NH4SCN (P21/c): calculated and measured properties

### Density
| source | value | notes |
|---|---|---|
| r2SCAN+rVV10 | 1.38 g/cm³ | calculated |
| HSE06+D3 | 1.328 g/cm³ | calculated |
| lab | 1305 kg/m³, or 1.305 g/cm³ | monoclinic, 298 K |
| lab | 1.31 g/cm³ | 286 K |

### Volume
| source | value | notes |
|---|---|---|
| PET-MAD-S 1.6+D3(BJ) (machine-learned potential) | 11.4 Å³/atom | calculated |
| r2SCAN+D3(BJ) | 11.48 Å³/atom | calculated |
| MACE-MPA-0+D3(BJ) (machine-learned potential) | 11.62 Å³/atom | calculated |
| r2SCAN+D4 | 11.57 Å³/atom | calculated |
| r2SCAN+rVV10 | 11.42 Å³/atom | calculated |
| rVV10 | 11.64 Å³/atom | calculated |
| HSE06+D3 | 11.88 Å³/atom | calculated |
| lab | 11.88 Å³/atom | diffraction |

### Formation energy
| source | value | notes |
|---|---|---|
| r2SCAN+rVV10 | -0.221 eV/atom | calculated |
| lab | -20 kcal/mol, or -0.108 eV/atom | formation enthalpy, thiocyanate, single crystal |
| lab | -18.8 kcal/mol, or -0.102 eV/atom | formation enthalpy, single crystal, 298 K |
| lab | -20.7 kcal/mol, or -0.112 eV/atom | formation enthalpy |
| lab | -18.2 kcal/mol, or -0.0987 eV/atom | formation enthalpy, 298 K |